At the optB88-vdW level, MoSe4Ta [P-6m2] (uniaxial strain ε = +2.4% along [1-100]) shows a computed band-gap energy of 0.0 eV.

According to HSEsol, a sheet of PtSe2 has a computed direct band gap of 2.197 eV.

At the PET-OMat-S+D3(BJ) (machine-learned potential) level, PtS4Sn [P2/m] (under biaxial strain of +0.5% in the (100) plane) (remark: without LO-TO splitting) shows a highest optical phonon frequency at Γ of 334 cm⁻¹.

At the PBEsol level, an isolated sheet of ReSeTe shows a density of states within about 0.2 eV of the Fermi energy of 0.828 states/eV per atom.

According to PBEsol, spinel LiNbO4Zn (under biaxial strain of -0.5% in the (100) plane) has a c lattice constant of 8.306 Å, a ρ of 4.991 g/cm^3, a mean distance to the closest neighbouring atom of 1.928 Å, a distance from zinc to the closest atom in its first coordination shell of 1.950 Å, a largest Zn–ligand distance in the first coordination shell of 1.967 Å and a strain perpendicular to the (100) plane of 0.401 %. In experiments on unstrained LiNbO4Zn (P4322), a = 6.08, c = 8.399 Å (diffraction).

According to AM05, an isolated sheet of GeO2Ta2 has a density of states within about 0.2 eV of the Fermi energy of 0.525 states/eV per atom.

According to r2SCAN, NaLaTi2O6 [P4/mmm] (+2% biaxial strain in the (110) plane) has a strain-induced change in total energy of 10.06 meV per atom and a direction-averaged in-plane stress σip (positive for tension) of 6.962 GPa.

At the HSE06@PBE level, wurtzite AlN [P63mc] shows a computed band-gap energy of 5.6 eV. Experiment gives it a band gap of 6.2 eV (2H, 300 K).

According to PBE, ordered Sr0.5Ca0.5RuO3 [Amm2] has a formation enthalpy of -1.8 eV/atom.

At the PBEsol level, Au2GaGd2P [P-6m2] (under 2 GPa) shows a unit-cell parameter a of 4.301 Å, a c lattice constant of 7.522 Å, a ρ of 11.15 g/cm^3, a mean distance to the closest neighbouring atom of 2.688 Å, a distance from gallium to the closest atom in its first coordination shell of 2.483 Å and a largest Ga–ligand distance in the first coordination shell of 2.483 Å.

According to PBEsol+D3, ordered AlSe0.75S0.25 [R3m] has a formation enthalpy of -0.7 eV/atom.

At the PBE level, LaNd [R-3m] shows a density of states within about 0.2 eV of the Fermi energy of 2.744 states/eV per atom, a mean carrier speed at the Fermi energy of 2.003 10⁵ m/s, a spin polarisation in the vicinity of the Fermi level of 50.08 % and a highest spin moment of any atom of 3.290 μB.

According to revPBE, MgTe4Y2 [P-6m2] (under biaxial strain of +1% in the (0001) plane) has a reciprocal of the direction-averaged inverse hole effective mass of 0.792 m0, a strain-induced change in total energy of 1.300 meV per atom and a direction-averaged in-plane stress σip (positive for tension) of 0.510 GPa.

At the PBEsol level, AlGa5N6 [P3m1] ((0001) biaxial strain, ε∥ = -1.5%, ε⊥ = 0) shows an electron band mass of 0.21 m0.

According to SCAN, Ge4PbSi3 [P-4m2] (remark: doubtful: it includes the strain energy of another functional's geometry) has a formation enthalpy of 0.1 eV/atom.

According to PBEsol, ordered InP0.25As0.5Sb0.25 [Pmm2] (under biaxial strain of +1.2% in the (001) plane) has a V/N of 29 A^3/atom.

According to r2SCAN, Al3As7Ga2In2 [I-4m2] (at the lattice parameters of In2Ga2Al3P7) has a reciprocal of the direction-averaged inverse hole effective mass of 0.216 m0.

According to RPBE, fcc Ni (uniaxial strain ε = +0.8% along [001]) has a density of states within about 0.2 eV of the Fermi energy of 1.669 states/eV per atom, a mean carrier speed at the Fermi energy of 2.795 10⁵ m/s, a spin polarisation in the vicinity of the Fermi level of -80.34 % and a highest spin moment of any atom of 0.648 μB. As measured, unstrained Ni (Fm-3m) has an ordered moment of 0.6 μB (for Ni, reduced to saturation at 0 K).

At the LDA level, HfZrNbN3 [Imm2] (remark: doubtful: it includes the strain energy of another functional's geometry) shows a formation enthalpy of -1.9 eV/atom.

According to GW (G0W0@PBE), BiBr2SbSe2 [P2_1/m] has a computed direct band gap of 2.057 eV.

At the LDA level, Br2MoO2 [Cc] (applied [001]–[010] shear of +1.5%) shows an electron band mass of 0.59 m0.

At the WC level, AsCeIr [P6_3/mmc] shows a computed band-gap energy of 0.0 eV.

According to LDA, ordered W0.5Mo0.5O3 [Pmc2_1] (uniaxial strain ε = +1% along [010]) has a computed band-gap energy of 1.5 eV.

According to PET-OMat-S (machine-learned potential), Bi2Ca [Cmcm] has a V/N of 32 A^3/atom. In the lab, it shows a volume of 30.82 Å³/atom (diffraction).

At the EAM (force field) level, Ag2Al3Co2 [Cm] (uniaxial strain ε = +1% along [001]) (remark: doubtful: it relaxed to a cell whose proportions differ from the given one's by over 8%) shows a V/N of 15 A^3/atom.

At the PBEsol level, InGa3AlAs5 [Imm2] (Imm2 order with 20% unlike pairs) shows an E − E(Imm2 order, 40% unlike pairs) of -2.287 meV per atom.

At the PBE+U level, Ca3F8Zn [Cmmm] shows a reciprocal of the direction-averaged inverse hole effective mass of 5.186 m0.

At the PET-OMat-S (machine-learned potential) level, purple gold (Al2Au) shows an incompressibility of 79 GPa.

At the PBEsol level, SiZn2 [Fd-3m] shows a density of states within about 0.2 eV of the Fermi energy of 0.384 states/eV per atom.

According to PBE, ordered Cd0.5Zn0.5O [P-4m2] (under 4 GPa) has a computed band-gap energy of 0.0 eV.

According to PET-MAD-S 1.6 (machine-learned potential), Sr2ZnBi2 [Ibam] has a formation enthalpy of -0.9 eV/atom.

At the PBE level, BiClMg2 [R3m] shows a lowest ω_opt(Γ) (< 0 if imaginary) of -44.12 cm⁻¹.